Simulation summary

## Cd2SiGeP3As (P1, #1)
TASK results
calculated minimum direct energy gap: 2.095 eV

## cubic BaZrO3 (Pm-3m, #221), -1% biaxial strain in the (110) plane
GLLB-SC results
calculated minimum direct energy gap: 6.271 eV
measured: unstrained BaZrO3 (cubic perovskite, Pm-3m): smallest direct gap 4.89 eV (UV-visible transmittance)

## Rb2PbSe2 (Ibam, #72), on the lattice of Rb2PbTe2
r²SCAN results
calculated minimum direct energy gap: 1.899 eV

## Sr2Bi2O2Se3 (C2/m)
r²SCAN results
calculated minimum direct energy gap: 1.551 eV

## rock-salt PbTe (Fm-3m, #225)
HSE results
calculated minimum direct energy gap: 1.180 eV
measured: smallest direct gap 0.32 eV (rocksalt, 300 K, direct)

## CdSnO3 (R-3c), +2% biaxial strain in the (0001) plane, other dimensions held
HSE results
calculated minimum direct energy gap: 2.089 eV
median optical transition energy E_med: 9.158 eV
measured: unstrained CdSnO3 (Pnma): band gap 3.0 eV (powder)

## Sn2Te3 (P1)
sX-LDA results
calculated minimum direct energy gap: 0.776 eV

## Pb5SnS5Se (Pm, #6)
r2SCANh results
calculated minimum direct energy gap: 0.646 eV

## delafossite LaCuO2 (R-3m, #166), +1.6% biaxial strain in the (10-10) plane
DD-r2SCANH+SOC results
calculated minimum direct energy gap: 4.603 eV

## ordered Sc0.625Ga0.375N (C222, #21)
DD-RSH-CAM results
calculated minimum direct energy gap: 2.352 eV
median optical transition energy E_med: 6.917 eV

## Zn6SSe2Te3 (Pm, #6), -3% biaxial strain in the (001) plane
HSE06@PBE results
calculated minimum direct energy gap: 1.801 eV

## CO2-III (Cmce, #64), +2.25% biaxial strain in the (010) plane
HSE06+D3 results
calculated minimum direct energy gap: 8.750 eV
ΔE vs. the undeformed cell: 0.025 meV atom⁻¹
mean in-plane stress σ_∥ (positive = tensile): 0.267 GPa